Simulation summary

* PdSn4 (Ccce): PBEsol volume 24 Å³/atom [measured: volume = 23.55 Å³/atom (diffraction)]
* PdPtGeSi (Pmn2$_{1}$): PBEsol volume 15 Å³/atom
* Ga$_{4}$Na (I4/mmm): r²SCAN volume 20 Å³/atom [measured: volume = 19.96 Å³/atom (diffraction)]
* AlPd$_{4}$RuI$_{2}$ (I4/mmm): PBE+D3(BJ) volume 20 Å³/atom